crystal; symmetry; case; measured; method; remark; result
CrP4; C2/c; (001) slab, 7.9-Å-thick slab; -; HSE06; doubtful; "DOS within ~0.2 eV of EF 0.131 states/eV per atom; spin polarization near the Fermi level -20.66 %; maximum site-projected spin moment 2.472 μ_B"
V2O5; Cc; neutral O-site vacancy (site 3 of 5), calculated in a cell of 28 atoms; -; r2SCAN; -; "avg. 1NN radial relaxation around the defect (+ outward, − inward) 0.671 Å; largest host-atom relaxation distance 0.980 Å"
RhCr; P4/mmm; (110) slab, 11.1-Å-thick slab; -; v2-sregTM; -; work function Φ 4.61 eV
AlAgTe2; I-42d; -; volume = 29.31 Å³/atom (diffraction); HSE06; -; mean atomic volume 30.8 Å³/atom
AlSr2O4; I4/mmm; (001) slab, 12.4-Å-thick slab; -; BLYP; -; work function Φ 3.46 eV
W7FeB4; Imma; intermediate pair; -; r2SCAN+rVV10; doubtful: it includes the strain energy of another functional's geometry; defect pairing energy (negative when pairing is favourable) 0.116 eV
GaAuNi2; Pmma; -; -; MACE-MPA-0 (machine-learned potential); -; bulk modulus K 150 GPa
WMoSe3Te; P-3m1; Bi substituting for Te, 1 in 8; -; r2SCAN+D3(BJ); -; "lattice parameter a 3.356 Å; c 26.70 Å; ⟨dNN⟩ (dopant site, 3-fold coordination) 2.858 Å; relative change in volume per atom 0.111 %"
ScFe4Si2; P42/mnm; neutral Fe vacancy, 28-atom cell, from the pure elements; -; HSE06; doubtful: it includes the strain energy of another functional's geometry; energy of formation 0.79 eV
IrSc3O; R-3c; -; -; PBEsol; without LO-TO splitting; highest phonon wavenumber at q = 0 (without LO–TO splitting) 427 cm⁻¹
Ca4H7F; P-43m; -; -; PBEsol+D3; -; electron effective mass m* 0.50 m_e
Ir3Ge; I4/mcm; (101) slab, 6.6-Å-thick slab; -; r2SCAN+SOC; doubtful: it includes the strain energy of another functional's geometry; specific surface energy 2.01 J/m^2
ZnBaSi; P6_3/mmc; (11-20) slab, 4.3-Å-thick slab; -; PBEsol; -; specific surface energy 0.78 J/m^2
NiNbZrSi2; C2/m; -; -; PBEsol; -; E_f -0.89 eV atom⁻¹
InPd2U2; P4/mbm; (100) slab, 3.7-Å-thick slab; -; PBEsol; -; work function Φ 3.65 eV
In3Au4Ba2Sb; P-4m2; -; -; rMS-RPBEl; -; DOS within ~0.4 eV of EF 0.507 states/eV per atom
YGa3Al2; P-3m1; (11-20) surface, 4.5 Å film; -; r2SCAN; doubtful; DOS within ~0.2 eV of EF 0.579 states/eV per atom
CdI2; R-3m; -; -; rVV10; doubtful; electron effective mass m* 0.19 m_e
AlGa2Sb3; Pmm2; neutral Al on the Ga site (site 2 of 3), 24-site supercell, all Δμ = 0 relative to the elemental phases; -; r2SCAN+D3(BJ); doubtful: it includes the strain energy of another functional's geometry; energy of formation -0.04 eV
SnTl2MgS4; I-42m; Ti on the Sn site, substituted fraction x = 1/4; -; LDA; -; "calculated largest energy gap near the Fermi level 0.890 eV; calculated E_LUMO − E_HOMO 0.890 eV"
HgCaSrP2; Cmc2_1; (100) slab, 8.5-Å-thick slab; -; r2SCAN; -; EA 2.98 eV
Nb3Au; Pm-3n; Sc substituting for Nb, 1 in 24; -; PET-OMAD-S (machine-learned potential); -; substitutional energy -0.46 eV
Au2ScMgSi2; P-6m2; -; -; r2SCAN; -; mean atomic volume 17.5 Å³/atom
Zn2SiO4; I-42d; -; Zn2SiO4 (R-3): volume = 12.46 Å³/atom (diffraction); HSE06; -; mean atomic volume 11.5 Å³/atom
NbTa2VC4; I-4m2; neutral C-site vacancy (next to 1 Nb, 3 Ta and 2 V), calculated in a cell of 32 atoms; -; HSEsol; -; DOS within ~0.4 eV of EF 0.334 states/eV per atom
CdPb2S3; P-3m1; Se on the S site (next to 3 Cd and 3 Pb), substituted fraction x = 1/27; -; r2SCAN; -; substitutional energy 0.10 eV
SnBa2Te3; C2/c; -; -; PBEsol; -; "polycrystalline shear modulus in the Voigt-Reuss-Hill approximation 16.36 GPa; E_Hill 41.88 GPa; Poisson's ratio from the Hill-averaged bulk and shear moduli 0.280; longitudinal wave speed cL in a polycrystal 3.114 km s⁻¹; shear sound speed (polycrystalline) 1.721 km s⁻¹"
Cu2Ca3O4Br2; I4/mmm; 2D sheet, N = 2 layers; -; r2SCAN+D3(BJ); -; calculated electronic band gap 0.00 eV
PtFeTi2Sb2; I-42d; -; -; MACE-MPA-0 (machine-learned potential); -; mean atomic volume 18.1 Å³/atom
GaAlNAs; P2221; -; -; PET-OMAD-S (machine-learned potential); -; mean atomic volume 16.1 Å³/atom
InSbO3; R-3; -; -; r2SCAN+D3(BJ); -; harmonic mean of the directional hole effective masses 2.101 m_e
Fe4Ni5; Immm; -; -; r2SCAN; without LO-TO splitting; highest phonon wavenumber at q = 0 (without LO–TO splitting) 309 cm⁻¹